Calculated properties

[DFT-PBEsol] beta-PdCu, +1% uniaxial strain parallel to [110] (remark: doubtful): density of states within about 0.2 eV of the Fermi energy = 0.719 states/eV per atom
[HSE03] cubic magnesium silicide [Fm3̄m, cubic], -1.5% uniaxial strain parallel to [001] (remark: doubtful: the step to a band edge, which was taken from another method's bands, may not hold here): computed direct band gap = 2.431 eV [measured: unstrained Mg2Si (antifluorite, Fm-3m): smallest direct gap = 2.27 eV (E0 transition at k = 0, tentative assignment, electroreflectance)]
[DFT (LDA)] MgZnO2 [P4/mmm]: atomic volume = 9 Å³/atom
[LDA (VWN)] cubic potassium bismuthide [Fm3̄m, cubic], P = 1 GPa (remark: doubtful: the gap is so narrow that the bands may be inverted): electron effective mass = 0.05 mₑ
[DFT-PBEsol] rhombohedral sodium yttrium sulfide [R3̄m, rhombohedral], P = 1 GPa: bulk elastic modulus = 53 GPa
[PET-MAD-S 1.6 (machine-learned potential)] calcite-type gallium borate [R3̄c, rhombohedral]: atomic volume = 9 Å³/atom [measured: volume = 8.53 Å³/atom (100 K, diffraction)]
[SevenNet-l3i5 (machine-learned potential)] rhombohedral MgZnSe₂ [R3̄m, rhombohedral], under biaxial strain of +1% in the (0001) plane: atomic volume = 20 Å³/atom
[DFT (r2SCAN)] hexagonal Mo₂AsN [P6̄m2, hexagonal]: density of states within about 0.2 eV of the Fermi energy = 0.519 states/eV per atom, mean magnitude of the group velocity on the Fermi surface = 4.554 10⁵ m/s, shear modulus (VRH average) = 135.2 GPa, E_Hill = 345.0 GPa, C11 = 389.3 GPa, C12 = 133.8 GPa